| Crystal | Symmetry | Functional | Volume [Å³/atom] | measured |
|---|---|---|---|---|
| FeTa2O6 | C2/m | HSE | 12.5 | FeTa2O6 (P42/mnm): volume = 11.58 Å³/atom (diffraction) |
| Ag2K2GeSe4 | Fddd | GGA-PBEsol | 26.7 | - |
| intermetallic Ti3Pd4 | I4/mmm | MEAM (force field) | 15.4 | - |
| Al2In2As3Sb | Cm | SevenNet-l3i5+D3(BJ) (machine-learned potential) | 27.0 | - |